Relaxed structures from a DFT study of interstitial As in PbS (Fm-3m)

They can include metastable forms and reference structures, such as a clean host or a free molecule. Learned potentials proposed many of the starting structures, and made any amorphous part.

A periodic cell (AsPb27S27, charge +3), relaxed in r2SCAN+rVV10 with forces of up to 0.14 eV/Å left:
55
Lattice="8.9129 0 -8.9129 0 8.9129 -8.9129 8.9129 8.9129 0" pbc="T T T"
Pb 8.943 6.007 -14.811
Pb 5.952 8.883 -14.832
S 8.883 8.944 -14.843
Pb 11.887 8.945 -14.812
S 11.859 11.91 -14.822
Pb 14.82 11.893 -14.786
Pb 11.884 14.867 -14.823
S 14.84 14.884 -14.709
S 9.117 12.194 -12.075
S 9.04 6.104 -11.993
Pb 11.863 5.999 -11.88
S 5.932 8.773 -11.862
S 11.873 8.936 -11.86
Pb 8.963 8.987 -11.882
Pb 11.951 11.898 -11.863
S 12.018 14.892 -11.852
Pb 8.902 2.999 -11.848
Pb 5.947 5.932 -11.849
Pb 2.97 8.897 -11.833
Pb 14.878 8.938 -11.827
S 14.905 11.744 -11.792
As 7.461 12.931 -10.428
S 8.656 14.53 -9.185
Pb 8.915 0.036 -8.878
S 8.835 2.84 -8.947
Pb 5.944 2.975 -8.891
Pb 11.835 2.983 -8.856
Pb 8.906 5.952 -8.886
S 11.752 5.979 -8.896
S 8.879 8.785 -8.909
S 2.944 8.928 -8.902
Pb 11.904 8.902 -8.864
S 14.823 9.034 -8.889
S 11.868 11.9 -8.875
Pb 2.994 5.996 -8.849
S 5.812 6.066 -8.768
Pb 5.91 8.989 -8.825
S 5.717 12.11 -8.673
Pb 14.612 6.143 -8.646
Pb 9.208 11.557 -8.576
S 8.884 5.984 -6.059
Pb 8.914 2.995 -5.989
Pb 2.961 2.994 -5.909
S 5.914 2.98 -5.905
S 2.953 5.965 -5.912
Pb 5.915 5.988 -5.94
S 5.924 8.926 -5.911
Pb 8.919 8.909 -5.901
S 11.858 8.928 -5.924
S 8.903 11.906 -5.927
Pb 5.625 2.641 -3.237
Pb 9.169 6.216 -3.209
S 2.969 2.995 -2.954
S 8.899 9.088 -2.965
S 6.222 5.623 -2.704

A periodic cell (AsPb27S27, charge +3), relaxed in r2SCAN+rVV10:
55
Lattice="8.9129 0 -8.9129 0 8.9129 -8.9129 8.9129 8.9129 0" pbc="T T T"
Pb 17.595 15.139 -15.164
S 11.989 11.799 -14.964
S 8.941 9.009 -14.862
Pb 8.928 11.862 -14.855
S 14.904 14.836 -14.898
S 11.834 14.946 -12.007
Pb 8.863 8.803 -11.856
S 5.943 8.857 -11.916
S 11.885 9.011 -11.918
Pb 5.938 11.794 -11.875
S 14.68 11.829 -11.931
Pb 11.869 11.871 -11.913
Pb 8.931 14.765 -11.911
Pb 14.736 14.821 -11.928
S 8.697 5.478 -11.669
Pb 12.196 6.234 -11.656
S 8.753 11.63 -11.728
Pb 17.506 11.471 -11.576
Pb 3.04 5.937 -8.955
S 5.998 5.907 -8.978
S 11.919 5.924 -8.969
S 2.984 8.9 -8.96
S 5.973 11.848 -8.956
S 11.901 11.841 -9.024
Pb 5.949 8.868 -8.943
S 8.938 8.852 -8.923
Pb 11.904 8.915 -8.916
S 14.888 8.897 -8.949
Pb 3.008 11.843 -8.89
Pb 8.886 11.789 -8.916
Pb 14.845 11.864 -8.917
Pb 5.962 14.824 -8.941
S 8.936 14.809 -8.909
Pb 8.934 17.784 -8.906
Pb 8.945 5.898 -8.8
S 8.948 2.913 -8.748
S 3.22 5.84 -6.199
Pb 12.119 11.74 -6.189
S 6.052 2.924 -5.971
Pb 5.974 5.932 -6.023
Pb 11.902 5.947 -5.968
Pb 3.03 8.825 -6.025
S 11.912 8.847 -5.981
S 5.979 8.893 -5.961
Pb 14.839 8.907 -5.985
Pb 5.911 11.839 -5.997
S 9.027 6.033 -5.895
Pb 8.935 8.843 -5.94
S 9.084 12.093 -5.583
As 1.336 4.742 -4.295
S 2.612 3.172 -3.136
S 5.934 5.898 -3.004
S 8.919 8.633 -2.979
Pb 11.866 8.85 -3.015
Pb 5.923 8.875 -3.011

A periodic cell (AsPb27S27, charge +2, atomic moments summing to 0.7 μB), relaxed in r2SCAN+rVV10 with forces of up to 0.12 eV/Å left:
55
Lattice="8.9129 0 -8.9129 0 8.9129 -8.9129 8.9129 8.9129 0" pbc="T T T"
S 11.794 11.823 -14.975
Pb 8.885 5.993 -14.855
S 14.771 14.71 -14.949
S 8.802 8.946 -14.82
Pb 8.852 11.829 -14.801
S 11.913 8.842 -11.96
S 5.992 8.939 -12
Pb 6.011 11.829 -11.96
S 11.881 14.776 -11.954
S 8.903 5.917 -11.904
Pb 5.953 5.995 -11.927
Pb 8.921 8.893 -11.889
Pb 11.85 11.835 -11.911
S 14.891 12.025 -11.939
Pb 11.894 17.743 -11.91
S 8.979 11.794 -11.836
Pb 8.959 14.821 -11.849
Pb 9.494 3.334 -11.32
S 5.889 5.867 -9.008
S 11.82 5.872 -8.991
S 14.795 8.845 -9.031
S 2.913 8.867 -8.987
S 5.833 11.826 -9.014
Pb 8.902 11.841 -8.954
S 11.791 11.832 -9.018
Pb 5.89 8.811 -8.949
Pb 11.879 8.848 -8.932
S 8.851 8.854 -8.899
Pb 3.001 11.824 -8.898
Pb 14.802 11.821 -8.916
S 8.853 14.783 -8.928
Pb 11.87 14.807 -8.941
Pb 8.902 17.746 -8.92
Pb 8.889 5.968 -8.832
S 8.737 2.902 -8.729
Pb 5.668 11.854 -6.229
S 5.787 8.724 -6.103
S 5.876 2.841 -6.019
S 2.888 5.864 -6.007
Pb 5.875 5.888 -6.021
S 8.836 5.935 -5.958
Pb 11.872 5.925 -5.976
Pb 8.903 8.723 -6.028
Pb 2.945 8.809 -6.01
S 11.771 8.842 -6.016
Pb 14.834 8.858 -5.974
Pb 11.891 11.818 -6.011
S 8.865 12.025 -5.92
As 7.769 11.001 -4.122
S 3.17 2.894 -3.162
S 5.939 5.933 -3.058
Pb 3.066 5.964 -3.012
Pb 5.868 8.719 -2.996
S 9.002 8.735 -2.903
Pb 5.924 5.928 -0.027

A periodic cell (AsPb27S27, charge +2, atomic moments summing to 0.6 μB), relaxed in r2SCAN+rVV10 with forces of up to 0.20 eV/Å left:
55
Lattice="8.9129 0 -8.9129 0 8.9129 -8.9129 8.9129 8.9129 0" pbc="T T T"
S 12.184 11.56 -15.187
S 8.889 9.027 -14.916
S 14.834 14.835 -14.851
Pb 14.819 17.755 -14.875
As 10.744 12.436 -13.763
S 8.956 5.941 -11.934
Pb 5.945 6.013 -11.886
Pb 2.99 8.922 -11.868
S 5.964 8.924 -11.896
Pb 8.894 8.953 -11.901
S 11.92 9.054 -11.886
Pb 5.958 11.898 -11.853
S 14.87 11.882 -11.891
S 8.774 11.873 -11.779
S 11.954 15.043 -11.837
Pb 12.197 11.731 -11.534
S 8.915 2.959 -8.973
Pb 8.876 6.001 -8.965
S 8.91 8.915 -8.957
Pb 8.851 11.893 -8.961
Pb 11.88 14.919 -8.978
S 5.939 5.933 -8.91
S 11.877 5.919 -8.907
Pb 11.874 8.844 -8.92
S 2.96 8.905 -8.912
Pb 5.929 8.909 -8.931
S 14.845 8.928 -8.916
S 5.916 11.878 -8.89
S 11.858 11.853 -8.92
Pb 14.847 11.894 -8.938
S 8.911 14.854 -8.949
Pb 8.514 2.792 -6.303
Pb 5.961 6 -5.979
S 8.848 6.107 -6.017
Pb 11.883 6.109 -5.981
Pb 2.961 8.747 -5.972
Pb 8.865 8.91 -5.993
Pb 6.108 11.908 -5.962
Pb 11.862 11.899 -5.955
Pb 8.91 14.867 -5.974
S 5.907 2.945 -5.918
S 2.953 5.83 -5.943
S 5.916 8.906 -5.949
S 11.869 8.897 -5.95
S 9.015 12.002 -5.905
S 2.899 3.109 -3.108
S 5.974 5.95 -2.97
Pb 2.954 5.957 -3.011
Pb 8.916 5.973 -3.027
Pb 6.002 8.846 -2.983
S 8.934 8.915 -3.014
Pb 8.942 11.913 -3.034
Pb 2.954 2.994 -0.202
Pb 8.894 8.835 -0.098
Pb 5.938 5.953 -0.036

A periodic cell (AsPb27S27, charge +1), relaxed in r2SCAN+rVV10 with forces of up to 0.11 eV/Å left:
55
Lattice="8.9129 0 -8.9129 0 8.9129 -8.9129 8.9129 8.9129 0" pbc="T T T"
S 11.783 11.895 -14.944
S 14.843 14.842 -14.885
S 8.869 8.851 -14.791
Pb 14.816 11.856 -14.818
Pb 8.884 6.005 -14.744
S 5.834 8.778 -11.995
S 8.88 6.02 -11.877
Pb 8.894 8.818 -11.941
S 11.828 8.882 -11.925
S 14.859 11.807 -11.88
Pb 11.925 11.857 -11.918
S 11.853 14.842 -11.897
Pb 14.808 14.836 -11.93
Pb 8.872 2.961 -11.788
S 8.977 12.075 -11.797
As 7.918 11.064 -9.907
S 12.2 11.774 -9.14
Pb 6.043 2.957 -8.956
S 3.043 8.855 -8.955
S 14.95 8.987 -8.97
S 8.872 15.028 -8.956
Pb 8.934 0.054 -8.893
Pb 11.885 2.979 -8.907
S 11.888 5.903 -8.93
Pb 3.084 6.005 -8.944
S 5.95 6.015 -8.945
Pb 8.963 5.961 -8.859
Pb 14.882 6.026 -8.932
Pb 5.887 8.815 -8.934
Pb 11.931 8.885 -8.927
S 6.025 12.078 -8.856
S 9.061 3.009 -8.771
S 9.062 8.862 -8.762
Pb 9.613 12.433 -8.216
S 5.822 2.951 -5.957
Pb 11.869 5.932 -5.96
S 2.96 5.968 -5.951
S 5.895 8.88 -5.995
S 11.855 8.938 -5.971
Pb 14.811 8.854 -5.962
Pb 3.026 2.965 -5.89
Pb 8.917 2.98 -5.937
S 8.898 5.901 -5.94
Pb 5.929 5.967 -5.937
Pb 2.974 8.899 -5.939
Pb 8.898 8.886 -5.895
S 8.683 11.773 -5.637
Pb 5.75 2.946 -3.162
S 2.954 2.952 -3.09
S 5.901 5.854 -3.011
Pb 2.977 5.964 -2.986
Pb 5.938 8.897 -2.975
Pb 11.87 8.857 -3.018
Pb 8.893 6.025 -2.944
S 8.858 8.991 -2.88

A periodic cell (AsPb27S27, atomic moments summing to 0.7 μB), relaxed in r2SCAN+rVV10:
55
Lattice="8.9129 0 -8.9129 0 8.9129 -8.9129 8.9129 8.9129 0" pbc="T T T"
Pb 14.742 14.74 -17.813
Pb 11.744 11.774 -17.737
Pb 8.975 11.781 -14.971
Pb 14.869 11.917 -14.841
Pb 11.894 14.818 -14.833
S 14.929 14.835 -14.812
S 8.669 8.877 -14.657
S 12.007 12.023 -14.713
Pb 8.905 14.737 -11.986
S 8.935 5.92 -11.926
Pb 14.855 8.905 -11.853
Pb 5.931 11.868 -11.875
S 8.936 11.885 -11.912
Pb 11.878 11.914 -11.855
Pb 14.843 14.829 -11.871
S 6.016 8.902 -11.8
Pb 8.902 8.906 -11.844
S 14.883 11.871 -11.838
S 11.909 14.829 -11.8
S 11.962 8.9 -11.745
S 3.258 8.821 -9.242
S 8.793 3.128 -9.011
Pb 8.858 5.906 -8.958
S 8.806 14.8 -8.999
S 5.893 5.925 -8.871
Pb 6.048 8.915 -8.892
Pb 11.815 8.869 -8.855
S 8.939 8.985 -8.895
S 5.92 11.887 -8.865
Pb 8.89 11.86 -8.93
S 11.856 11.886 -8.854
Pb 14.8 11.901 -8.909
Pb 11.83 14.865 -8.887
S 11.829 5.824 -8.823
S 14.688 8.907 -8.791
As 1.572 9.152 -7.588
S 8.981 5.846 -5.979
Pb 0.01 5.969 -5.98
Pb 8.959 8.879 -6.011
S 11.822 8.989 -6.004
S 8.965 11.887 -5.963
Pb 11.862 11.868 -5.951
S 6.003 2.977 -5.893
Pb 6.003 5.837 -5.932
S 6.03 8.908 -5.862
Pb 14.783 8.908 -5.895
S 3.094 5.929 -5.798
Pb 3.328 8.707 -5.538
S 9.024 8.904 -3.107
Pb 11.909 8.913 -3.113
Pb 8.898 11.903 -3.014
S 2.993 2.971 -2.919
Pb 2.963 5.832 -2.895
S 5.969 5.938 -2.927
Pb 8.466 8.621 -0.419

A periodic cell (AsPb27S27, atomic moments summing to 0.6 μB), relaxed in r2SCAN+rVV10:
55
Lattice="8.9129 0 -8.9129 0 8.9129 -8.9129 8.9129 8.9129 0" pbc="T T T"
Pb 14.832 14.861 -17.748
S 8.917 8.913 -14.897
Pb 11.91 9.02 -14.866
Pb 8.942 11.866 -14.872
S 11.939 11.944 -14.898
Pb 17.718 14.824 -14.907
Pb 11.981 14.886 -14.894
Pb 5.993 8.949 -14.812
Pb 14.885 11.896 -14.825
S 14.896 14.779 -14.829
S 8.756 5.964 -12.033
S 11.701 14.861 -12.012
Pb 5.952 5.947 -11.859
S 5.895 8.927 -11.855
Pb 8.892 8.915 -11.918
S 11.825 8.95 -11.899
Pb 11.861 11.843 -11.887
S 8.86 11.889 -11.937
Pb 17.803 11.886 -11.896
Pb 14.812 8.995 -11.776
Pb 5.93 11.862 -11.846
S 14.804 11.86 -11.838
Pb 11.795 5.918 -11.654
Pb 11.655 14.93 -9.264
S 8.9 14.832 -9.084
S 8.847 2.937 -8.973
Pb 8.931 5.929 -8.981
S 6.114 5.977 -8.994
S 2.904 8.857 -8.972
S 8.87 8.907 -8.962
S 11.783 11.759 -9.021
Pb 5.933 8.868 -8.884
Pb 11.859 8.942 -8.935
S 14.806 8.988 -8.885
Pb 17.78 8.962 -8.926
Pb 8.898 11.835 -8.946
Pb 2.992 11.877 -8.892
S 5.88 11.874 -8.879
Pb 5.919 3.033 -8.83
S 11.964 5.856 -8.819
As 4.249 5.496 -6.93
S 9.173 5.902 -6.179
Pb 3.012 2.963 -5.951
Pb 8.999 8.968 -5.977
S 11.903 9.042 -5.987
S 8.947 11.837 -6.007
S 6.056 2.836 -5.869
S 5.974 8.949 -5.885
S 2.69 6.239 -5.509
Pb 6.437 6.227 -5.444
Pb 2.953 0.072 -3.001
S 2.919 2.966 -2.997
Pb 8.881 5.942 -3.025
S 8.87 8.937 -3.015
S 5.677 5.929 -2.796

A periodic cell (AsPb27S27, charge -1), relaxed in r2SCAN+rVV10 with forces of up to 0.12 eV/Å left:
55
Lattice="8.9129 0 -8.9129 0 8.9129 -8.9129 8.9129 8.9129 0" pbc="T T T"
Pb 11.885 11.895 -17.808
S 8.876 8.912 -14.863
Pb 8.959 11.907 -14.851
Pb 11.931 14.886 -14.858
Pb 8.9 5.936 -14.822
S 11.874 11.873 -14.842
Pb 14.872 11.914 -14.831
S 14.831 14.793 -14.745
Pb 6.045 9.078 -14.586
S 14.863 11.896 -11.972
S 8.945 5.905 -11.907
S 8.93 11.87 -11.878
Pb 11.926 11.88 -11.887
Pb 8.951 14.824 -11.877
S 11.891 14.816 -11.875
Pb 14.873 14.808 -11.864
Pb 11.896 17.796 -11.902
Pb 11.892 5.908 -11.832
Pb 8.9 8.869 -11.831
S 11.972 8.896 -11.848
Pb 5.966 11.83 -11.813
Pb 17.807 11.828 -11.831
S 6.04 8.84 -11.709
S 15.562 9.446 -9.675
Pb 11.655 9.007 -8.992
S 8.969 2.992 -8.895
Pb 2.997 5.948 -8.879
S 5.903 5.873 -8.863
Pb 8.918 5.904 -8.889
S 11.781 5.861 -8.895
Pb 0.255 8.839 -8.865
S 3.057 8.892 -8.86
Pb 5.931 8.865 -8.904
S 8.745 8.864 -8.921
S 5.936 11.736 -8.94
Pb 8.883 11.838 -8.907
S 11.83 11.929 -8.929
Pb 6.029 14.671 -8.934
S 8.917 14.797 -8.921
Pb 5.846 3.058 -8.792
As 14.263 8.391 -8.268
S 5.872 8.921 -6.068
Pb 2.987 8.924 -5.95
Pb 2.958 2.971 -5.9
S 5.961 3.059 -5.902
S 2.945 5.901 -5.92
S 8.902 5.919 -5.937
Pb 5.953 5.963 -5.947
Pb 8.947 8.905 -5.935
S 11.794 8.876 -5.865
S 8.924 11.893 -5.934
Pb 5.91 8.792 -3.267
S 2.98 2.97 -2.976
S 9.053 8.893 -3.038
S 5.952 5.865 -2.947

A periodic cell (AsPb27S27, charge -1), relaxed in r2SCAN+rVV10 with forces of up to 0.14 eV/Å left:
55
Lattice="8.9129 0 -8.9129 0 8.9129 -8.9129 8.9129 8.9129 0" pbc="T T T"
Pb 14.846 14.893 -17.769
Pb 17.813 17.778 -17.775
S 11.77 11.86 -14.945
Pb 5.933 8.9 -14.83
S 8.841 8.897 -14.824
Pb 11.861 8.89 -14.818
Pb 8.909 11.854 -14.826
Pb 14.868 11.893 -14.833
Pb 11.861 14.852 -14.82
S 14.77 14.866 -14.849
Pb 11.791 11.97 -12.143
S 11.792 8.872 -11.968
S 14.924 11.904 -12.036
S 8.852 5.933 -11.86
S 5.879 8.913 -11.876
Pb 8.903 8.878 -11.87
Pb 17.814 11.879 -11.874
S 11.825 14.897 -11.86
Pb 5.935 5.949 -11.847
Pb 11.869 5.982 -11.844
Pb 2.965 8.968 -11.799
Pb 14.795 8.978 -11.785
S 8.88 11.851 -11.841
Pb 8.886 14.85 -11.788
S 12.775 11.303 -9.71
S 5.799 11.897 -8.991
Pb 11.896 3.046 -8.908
Pb 8.931 5.918 -8.852
S 5.87 5.982 -8.918
Pb 3.01 6.128 -8.897
S 11.787 6.061 -8.875
S 8.83 8.783 -8.916
S 14.941 8.846 -8.874
Pb 5.872 8.966 -8.884
S 2.976 9.11 -8.926
Pb 8.673 11.741 -8.95
S 8.773 14.814 -8.871
S 9.06 2.878 -8.847
Pb 6.273 3.103 -8.769
Pb 11.732 8.871 -8.75
As 11.352 12.338 -8.425
S 5.848 2.955 -5.978
S 2.877 5.969 -5.856
Pb 5.904 5.968 -5.866
S 8.824 5.951 -5.909
S 11.831 8.835 -5.873
S 5.891 8.885 -5.915
Pb 8.856 8.889 -5.858
S 8.812 11.891 -5.87
Pb 8.914 14.813 -5.908
Pb 2.989 2.887 -5.732
S 5.902 5.981 -2.991
S 8.834 8.873 -2.959
Pb 5.881 3.003 -2.919
S 2.951 3.005 -2.826

A periodic cell (AsPb27S27, charge -1), relaxed in r2SCAN+rVV10 with forces of up to 0.18 eV/Å left:
55
Lattice="8.9129 0 -8.9129 0 8.9129 -8.9129 8.9129 8.9129 0" pbc="T T T"
S 11.745 11.759 -14.995
S 15.27 14.822 -14.971
S 8.825 8.911 -14.936
Pb 8.885 11.796 -14.898
Pb 11.903 8.936 -14.837
Pb 14.809 12.024 -14.669
Pb 14.827 17.662 -14.718
As 13.48 14.752 -13.213
S 9.171 5.874 -12.298
S 11.987 8.984 -11.97
S 9 11.807 -11.961
Pb 9.038 8.958 -11.922
Pb 12.085 12.037 -11.945
Pb 12.025 17.66 -11.915
Pb 6.009 11.844 -11.823
S 6.122 8.898 -11.71
S 15.03 11.707 -11.718
S 11.742 14.826 -11.441
Pb 6.514 6.038 -11.309
S 8.618 14.847 -9.2
S 11.597 5.914 -9.066
S 8.837 2.942 -8.99
Pb 8.839 5.933 -8.987
S 2.891 8.913 -8.996
S 8.841 8.924 -8.986
Pb 17.785 8.926 -8.96
Pb 11.845 8.982 -8.954
S 11.811 11.834 -8.967
Pb 8.883 11.856 -8.953
Pb 14.789 5.925 -8.935
Pb 2.935 11.796 -8.947
Pb 5.894 2.913 -8.802
S 14.771 8.892 -8.817
Pb 5.907 8.958 -8.792
S 5.866 11.808 -8.828
Pb 2.781 5.921 -8.673
S 5.518 5.874 -8.662
Pb 11.512 5.966 -6.331
S 8.779 5.912 -6.223
Pb 0.224 5.923 -6.121
S 11.725 8.891 -6.102
Pb 8.877 8.979 -5.987
S 8.851 11.832 -6.017
S 5.881 2.828 -5.855
Pb 3.009 2.905 -5.906
S 3.128 5.843 -5.787
Pb 5.926 5.93 -5.816
S 5.857 8.978 -5.844
S 9.012 8.895 -3.055
S 3.064 2.821 -3.031
Pb 0.118 2.918 -3.023
Pb 3.101 5.938 -2.991
Pb 8.886 5.926 -3.034
S 6.005 5.821 -2.911
Pb 6.017 8.9 -2.9

A periodic cell (AsPb27S27, charge +2, atomic moments summing to 0.7 μB), relaxed in r2SCAN+rVV10 with forces of up to 0.26 eV/Å left:
55
Lattice="8.9129 0 -8.9129 0 8.9129 -8.9129 8.9129 8.9129 0" pbc="T T T"
S 11.749 11.735 -14.987
S 8.848 8.867 -14.898
Pb 8.901 11.805 -14.895
S 14.845 14.994 -14.813
As 13.751 13.977 -12.978
S 9.11 5.903 -12.048
S 5.934 8.937 -11.891
S 11.891 8.921 -11.947
Pb 9.024 8.976 -11.907
Pb 11.819 11.717 -11.871
Pb 5.971 11.893 -11.854
S 8.934 11.853 -11.944
Pb 8.902 14.841 -11.881
S 11.923 15.005 -11.891
S 14.938 11.769 -11.811
Pb 6.516 6.354 -11.309
S 8.858 2.962 -8.968
S 11.789 5.916 -8.978
S 2.926 8.872 -8.979
S 8.86 8.873 -8.969
S 11.829 11.848 -9.009
S 8.834 14.84 -8.993
Pb 8.961 5.913 -8.867
Pb 11.881 8.933 -8.91
S 14.804 8.879 -8.913
Pb 2.935 11.807 -8.924
Pb 14.856 11.841 -8.878
S 5.882 11.858 -8.896
Pb 8.925 11.854 -8.901
Pb 5.948 14.847 -8.922
Pb 11.84 14.821 -8.887
Pb 8.911 17.813 -8.916
Pb 5.923 8.976 -8.8
S 5.778 5.907 -8.717
Pb 11.646 5.943 -6.182
S 2.927 5.85 -5.985
S 8.848 5.913 -6.036
S 11.813 8.808 -6.011
Pb 2.919 8.879 -5.999
Pb 5.958 11.717 -6.003
S 8.816 11.844 -5.997
Pb 8.938 14.819 -5.988
Pb 5.934 0.066 -5.923
S 5.845 3.008 -5.905
Pb 5.894 5.916 -5.87
S 5.878 8.918 -5.932
Pb 8.915 8.933 -5.95
Pb 11.878 11.859 -5.949
S 3.013 3.013 -3.066
Pb 2.993 0.071 -2.981
Pb 3.047 5.915 -3.02
S 8.916 8.874 -3.022
Pb 8.95 11.839 -2.973
S 6.014 5.906 -2.9
Pb 5.996 8.912 -2.916

A periodic cell (AsPb64S64, charge -1), relaxed in r2SCAN+rVV10:
129
Lattice="-11.8838 0 11.8838 0 11.8838 11.8838 -11.8838 11.8838 0" pbc="T T T"
Pb -2.95 2.959 0.032
Pb -5.93 5.919 0.089
Pb -8.922 8.91 0.108
Pb -5.931 2.941 3.032
S -2.945 2.958 2.979
Pb -8.889 5.946 3.005
Pb -2.961 5.914 3.002
Pb -11.852 8.909 2.993
Pb -14.855 11.864 3.007
S -11.883 11.883 2.98
Pb -8.887 11.879 3.004
Pb -11.87 14.841 2.992
S -5.943 5.929 3.055
S -8.844 8.909 3.059
Pb -5.944 8.915 3.091
S -8.912 5.915 5.936
Pb -14.637 8.911 5.934
S -8.909 11.886 5.937
S -5.938 2.911 5.982
Pb -11.853 5.934 5.974
Pb -5.941 5.912 5.987
S -3.009 5.924 5.988
S -11.747 8.906 6.022
Pb -8.857 8.913 5.979
S -5.972 8.911 6.022
Pb -3.043 8.911 5.985
S -14.85 11.887 6
Pb -11.843 11.886 5.97
Pb -5.939 11.925 5.988
Pb -14.869 14.822 5.977
S -11.885 14.844 5.973
Pb -11.926 17.796 5.968
S -14.613 8.904 8.816
Pb -11.831 2.943 8.93
S -8.892 2.921 8.927
Pb -14.78 5.911 8.935
S -11.807 5.924 8.924
Pb -8.873 5.91 8.917
Pb -11.764 8.911 8.916
S -8.852 8.906 8.891
Pb -5.935 8.911 8.905
S -3.019 8.904 8.879
Pb -14.77 11.921 8.933
S -11.808 11.886 8.921
Pb -8.869 11.914 8.916
Pb -2.966 11.883 8.928
S -14.827 14.853 8.927
Pb -11.828 14.879 8.931
S -8.891 14.888 8.929
Pb -14.849 17.825 8.93
S -11.826 17.813 8.92
S -5.896 5.91 8.956
Pb -0.07 8.908 8.961
S -5.895 11.888 8.954
Pb -17.789 14.825 8.956
S -17.698 11.896 9.051
Pb -17.366 8.957 9.378
S -8.883 5.922 11.85
Pb -8.881 8.911 11.814
S -6 8.906 11.797
S -11.886 2.96 11.917
S -14.811 5.938 11.947
Pb -11.865 5.917 11.906
Pb -23.744 11.877 11.895
S -20.759 11.882 11.867
S -14.814 11.883 11.941
Pb -11.866 11.905 11.905
S -8.882 11.891 11.851
Pb -5.933 11.89 11.894
S -2.94 11.885 11.927
Pb -20.772 14.828 11.873
S -5.942 14.842 11.931
S -17.826 14.853 11.932
Pb -14.834 14.867 11.919
S -11.887 14.856 11.918
Pb -8.887 14.883 11.874
Pb -17.82 17.821 11.901
S -14.825 17.821 11.932
Pb -11.863 17.828 11.899
S -8.876 17.815 11.869
Pb -14.846 20.795 11.889
Pb -14.793 8.91 11.967
S -11.934 8.908 11.966
Pb -17.812 11.917 11.977
S -11.955 20.792 11.983
S -17.939 8.901 12.169
S -8.794 8.912 14.666
Pb -5.906 8.911 14.691
S -14.787 8.911 14.816
Pb -11.93 8.911 14.824
Pb -8.895 11.922 14.82
Pb -20.781 17.791 14.826
S -14.748 20.795 14.773
S -11.897 5.939 14.856
S -17.826 11.9 14.933
Pb -14.844 11.911 14.885
S -11.895 11.877 14.854
S -5.953 11.894 14.897
S -20.774 14.846 14.862
Pb -17.817 14.896 14.925
S -14.831 14.863 14.866
Pb -11.872 14.868 14.876
S -8.891 14.856 14.861
S -17.843 17.824 14.898
Pb -14.864 17.846 14.901
S -11.887 17.817 14.866
Pb -9.329 8.936 17.429
S -17.4 20.821 17.458
S -9.006 11.895 17.741
S -20.902 17.787 17.739
Pb -8.908 14.824 17.833
Pb -20.789 14.887 17.834
S -14.889 11.898 17.87
Pb -11.929 11.912 17.851
S -17.825 14.918 17.872
Pb -14.876 14.898 17.865
S -11.886 14.854 17.857
S -14.852 17.827 17.893
Pb -17.874 23.626 17.921
S -12.122 8.908 17.96
Pb -17.913 18.017 17.966
As -19.115 20.754 19.177
S -11.826 11.88 20.801
S -14.827 14.84 20.81
Pb -17.787 14.898 20.841
Pb -20.715 17.948 20.763
Pb -20.717 23.637 20.755
S -17.693 17.791 20.949
S -21.006 20.785 21.036
